{"compound": "orthorhombic Li2BrCl", "space_group": "Imma", "method": "r2SCAN+D3(BJ)", "theoretical widest gap near the Fermi level [eV]": 6.203, "theoretical gap between filled and empty levels [eV]": 6.203}
{"compound": "GeSi15", "space_group": "P3m1", "system": "P substituting for Si (site 1 of 15), 1 in 45", "method": "HSE06", "theoretical widest gap near the Fermi level [eV]": 0.562, "theoretical gap between filled and empty levels [eV]": 0.000}
{"compound": "rhombohedral PbSnSTe", "space_group": "R3m", "method": "WC", "theoretical widest gap near the Fermi level [eV]": 0.257, "theoretical gap between filled and empty levels [eV]": 0.257}
{"compound": "SnS2", "system": "P substituting for S in a sheet, 1 in 24", "method": "HSE06", "remark": "doubtful", "theoretical widest gap near the Fermi level [eV]": 1.244}
{"compound": "hexagonal Mg2LaTe3F", "space_group": "P-6m2", "system": "neutral V_F defect, biaxial ε∥ = +1.6%, (0001) plane in the ordered lattice's basis, cell size 28 atoms", "method": "HSE06+D3(BJ)", "theoretical widest gap near the Fermi level [eV]": 0.927, "theoretical gap between filled and empty levels [eV]": 0.429, "net spin moment of the cell [μB]": 0.998, "largest spin moment on one atom [μB]": 0.110}
{"compound": "rhombohedral K4ZnP2", "space_group": "R-3m", "system": "Ga_Zn defect, +3% biaxial strain in the (0001) plane (indexed on the ordered cell), 1 in 4", "method": "PBEsol", "theoretical widest gap near the Fermi level [eV]": 0.683, "theoretical gap between filled and empty levels [eV]": 0.000}
{"compound": "trigonal Cd2HgS3", "space_group": "P3m1", "method": "LAK", "theoretical widest gap near the Fermi level [eV]": 0.978, "theoretical gap between filled and empty levels [eV]": 0.978}
{"compound": "HfO2", "space_group": "P42/nmc", "system": "under +3% of biaxial strain in the (001) plane", "experiment": "unstrained HfO2 (phase not stated): band gap 6.0 eV", "method": "PBE0@PBE", "theoretical widest gap near the Fermi level [eV]": 6.700, "theoretical gap between filled and empty levels [eV]": 6.700}
{"compound": "hexagonal Ge3Si3N8", "space_group": "P-6", "system": "neutral H_i defect, supercell size: 28 atoms", "method": "PBE+D3", "theoretical widest gap near the Fermi level [eV]": 2.972, "theoretical gap between filled and empty levels [eV]": 0.000}
{"compound": "monoclinic TaNbO5", "space_group": "Pm", "system": "neutral V_O defect (site 5 of 5), supercell size: 28 atoms", "method": "WC", "remark": "doubtful: the moment doesn't fit the electron count, so bands are partly filled on this k-mesh", "theoretical widest gap near the Fermi level [eV]": 1.919, "theoretical gap between filled and empty levels [eV]": 0.000}
{"compound": "Mg2Zn3O5", "space_group": "R3m", "experiment": "Zn0.6Mg0.4O (alloy, wurtzite, P63mc): optical gap 4.35 eV (film, 298 K, approximate, excitonic absorption edge, barrier layers, optical transmittance)", "method": "PBE", "theoretical widest gap near the Fermi level [eV]": 1.216, "theoretical gap between filled and empty levels [eV]": 1.216}
{"compound": "orthorhombic Ga2AlAs3", "space_group": "Imm2", "method": "PBEsol", "theoretical widest gap near the Fermi level [eV]": 0.864, "theoretical gap between filled and empty levels [eV]": 0.864}
{"compound": "YAl2In2N5", "space_group": "R3m", "system": "neutral N vacancy (next to 6 In), 40-atom cell", "method": "PBE", "theoretical widest gap near the Fermi level [eV]": 0.457, "theoretical gap between filled and empty levels [eV]": 0.000}
{"compound": "antifluorite sodium oxide", "method": "r2SCAN", "theoretical widest gap near the Fermi level [eV]": 2.620, "theoretical gap between filled and empty levels [eV]": 2.620}
{"compound": "Li3AlGa2S3Se3", "space_group": "Cm", "system": "neutral Al interstitial, 36-atom cell", "method": "r2SCAN+rVV10", "remark": "doubtful: this method may have relaxed the cell to another structure than the given one", "theoretical widest gap near the Fermi level [eV]": 0.969}
{"compound": "rhombohedral antimony triiodide", "experiment": "band gap 2.3 eV", "method": "mBJ", "theoretical widest gap near the Fermi level [eV]": 2.393, "theoretical gap between filled and empty levels [eV]": 2.393}
{"compound": "trigonal Sn3SSe5", "space_group": "P3m1", "experiment": "Sn3SSe5 (alloy, P-3m1): optical gap 1.41 eV (300 K, piezoreflectance)", "method": "r2SCAN", "theoretical widest gap near the Fermi level [eV]": 0.820, "theoretical gap between filled and empty levels [eV]": 0.820}
{"compound": "tetragonal Ga2AlP2As", "space_group": "I-4m2", "method": "revPBE+D3(BJ)", "theoretical widest gap near the Fermi level [eV]": 1.557, "theoretical gap between filled and empty levels [eV]": 1.557}
{"compound": "rhombohedral Zr3Si3N8", "space_group": "R3", "method": "HSE06", "theoretical widest gap near the Fermi level [eV]": 3.684, "theoretical gap between filled and empty levels [eV]": 3.684}
{"compound": "Hf2ZrTiO8", "space_group": "Pm", "system": "neutral O vacancy (next to 1 Hf and 2 Zr), 24-atom cell", "method": "PBEsol", "theoretical widest gap near the Fermi level [eV]": 2.725, "theoretical gap between filled and empty levels [eV]": 0.000}
{"compound": "rhombohedral NaLiTa2O6", "space_group": "R3", "system": "Mo_Ta defect (site 1 of 2), site fraction 1/8", "method": "PBE", "theoretical widest gap near the Fermi level [eV]": 2.270, "theoretical gap between filled and empty levels [eV]": 0.000}
{"compound": "rhombohedral MgInAlO4", "space_group": "R3m", "system": "neutral V_O defect (next to 3 Al), supercell size: 28 atoms", "method": "HSE06@PBE", "theoretical widest gap near the Fermi level [eV]": 2.067, "theoretical gap between filled and empty levels [eV]": 1.787}
{"compound": "α-gallium oxide", "space_group": "R-3c", "system": "neutral V_O defect, supercell size: 40 atoms", "experiment": "undoped Ga2O3 (α, corundum, R-3c): band gap 5.1 eV", "method": "r2SCAN", "remark": "doubtful: the cell, or its vacuum, may be too small for this result", "theoretical widest gap near the Fermi level [eV]": 2.643, "theoretical gap between filled and empty levels [eV]": 2.643}
{"compound": "hexagonal WMo3Te8", "space_group": "P-6m2", "method": "PW91", "theoretical widest gap near the Fermi level [eV]": 0.699, "theoretical gap between filled and empty levels [eV]": 0.699}